DFT results

Q: What does PET-MAD-S 1.6+D3(BJ) (machine-learned potential) give for monoclinic ordered Sb2S1.5Te1.5 in C2/m, monoclinic?
A: The ΔH_f is -0.21 eV per atom.

Task: estimate the r²SCAN result for rhombohedral ScSbSe2Te in R3m, rhombohedral (remark: doubtful: it includes the strain energy of another functional's geometry).
Answer: ΔH_f -0.90 eV per atom

Task: estimate the PET-MAD-S 1.6+D3(BJ) (machine-learned potential) result for hexagonal WAsBr in P63mc, hexagonal.
Answer: ΔH_f -0.18 eV per atom

Task: estimate the PET-OMat-S (machine-learned potential) result for a sheet of monoclinic ReMoS3Se in Pm, monoclinic (thickness 1 layer) (remark: doubtful: it includes the strain energy of another functional's geometry).
Answer: ΔH_f -0.57 eV per atom

Q: What does GGA-PBE give for Ca4PAsI2 in C2/m?
A: The ΔH_f is -1.46 eV per atom.

Q: What does GGA-PBEsol give for orthorhombic ordered InP0.25Sb0.75 in Pmm2, orthorhombic?
A: The ΔH_f is -0.08 eV per atom.

Q: What does GGA-PBEsol give for tetragonal ordered In0.75Ga0.25Te in I422, tetragonal?
A: The ΔH_f is -0.21 eV per atom.

As measured, CaGa2 (P63/mmc) has a formation enthalpy of -116 kJ/mol (give or take 0.05, at 298 K, by liquid-gallium solution calorimetry).
Q: What does revPBE give for hexagonal Ca-Ga compound CaGa2 in P63/mmc, hexagonal (remark: doubtful: it includes the strain energy of another functional's geometry)?
A: The ΔH_f is -0.52 eV per atom.

Q: What does DFT-LDA give for orthorhombic KMnFeAs2 (potassium manganese iron arsenide) in Cmme, orthorhombic (remark: doubtful: it includes the strain energy of another functional's geometry)?
A: The ΔH_f is -0.32 eV per atom.

Task: estimate the r²SCAN result for orthorhombic BaZrTe6 (barium zirconium telluride) in Amm2, orthorhombic (remark: doubtful: it includes the strain energy of another functional's geometry).
Answer: ΔH_f -0.78 eV per atom

Q: What does DFT-LDA give for a sheet of SnZrSTe2Se?
A: The ΔH_f is -0.59 eV per atom.

Q: What does GGA-PBE give for triclinic ordered Mg0.75Zn0.25Se0.75Te0.25 in P1, triclinic (remark: doubtful: it includes the strain energy of another functional's geometry)?
A: The ΔH_f is -1.00 eV per atom.